r2SCAN+rVV10 predicts that SrP<sub>2</sub>O<sub>4</sub>F<sub>4</sub> (C2/c, monoclinic) has a volume of 11.8 Å³/atom.
r²SCAN predicts that ZrAl<sub>4</sub>C<sub>4</sub> (R-3m, rhombohedral) has a volume of 11.8 Å³/atom.
r²SCAN gives CaIr<sub>3</sub>Ge<sub>2</sub> (P6/mmm, hexagonal) a volume of 17.2 Å³/atom.
r2SCAN+rVV10 predicts that CsK<sub>4</sub>Br<sub>5</sub> (P4/nmm, tetragonal) has a volume of 37.7 Å³/atom.
GGA-PBE gives SnF3 (R-3) a volume of 20.4 Å³/atom.
r²SCAN predicts that CrIr2Pt (P3121) has a volume of 14.1 Å³/atom.
r²SCAN predicts that AuGa (P6<sub>3</sub>/mmc, hexagonal) has a volume of 18.7 Å³/atom. As measured, AuGa (Pnma) has a volume of 17.14 Å³/atom (diffraction).
r2SCAN+U+rVV10 gives Ca<sub>2</sub>MnO<sub>2</sub>(OH)<sub>3</sub> (P-1, triclinic) a volume of 11.0 Å³/atom.
r²SCAN gives PaSiN<sub>3</sub> (Pnma, orthorhombic) a volume of 10.2 Å³/atom.
r²SCAN gives PaPtSi (I4<sub>1</sub>md, tetragonal) a volume of 19.8 Å³/atom.
GGA-PBEsol gives MgNiSi (Cmcm, orthorhombic) a volume of 13.3 Å³/atom.
r²SCAN predicts that PbSe<sub>2</sub>F<sub>10</sub> (P-4m2, tetragonal) has a volume of 15.8 Å³/atom.
r²SCAN predicts that Na<sub>2</sub>CuCdF<sub>7</sub> (Imma, orthorhombic) has a volume of 13.1 Å³/atom.
r²SCAN predicts that LaCuO<sub>2</sub> (P4/nmm, tetragonal) has a volume of 14.0 Å³/atom. As measured, LaCuO2 (R-3m) has a volume of 18.10 Å³/atom (diffraction).
r2SCAN+U gives LaGdCoAlO<sub>6</sub> (Pc, monoclinic) a volume of 10.7 Å³/atom.
r2SCAN+U+rVV10 gives Rb<sub>2</sub>CuFeCl<sub>6</sub> (C2/m, monoclinic) a volume of 25.1 Å³/atom.
GGA-PBE gives NiPdF<sub>6</sub> (R-3, rhombohedral) a volume of 12.5 Å³/atom.
r2SCANh gives KYMgCl<sub>6</sub> (P312, trigonal) a volume of 29.8 Å³/atom.
GGA-PBEsol predicts that HfTaC<sub>2</sub> (R-3m, rhombohedral) has a volume of 11.5 Å³/atom.
r2SCAN+rVV10 predicts that CsRbFe2Te4 (P2/c) has a volume of 36.2 Å³/atom.
r²SCAN gives Ca<sub>2</sub>C<sub>3</sub> (C2/m, monoclinic) a volume of 14.6 Å³/atom.
r²SCAN predicts that La(CN<sub>2</sub>)Br (P2<sub>1</sub>/m, monoclinic) has a volume of 17.0 Å³/atom.
r²SCAN predicts that LiMn2AsS (P4mm) has a volume of 20.0 Å³/atom.
r²SCAN gives Ca4SbAsO (I4mm) a volume of 24.3 Å³/atom.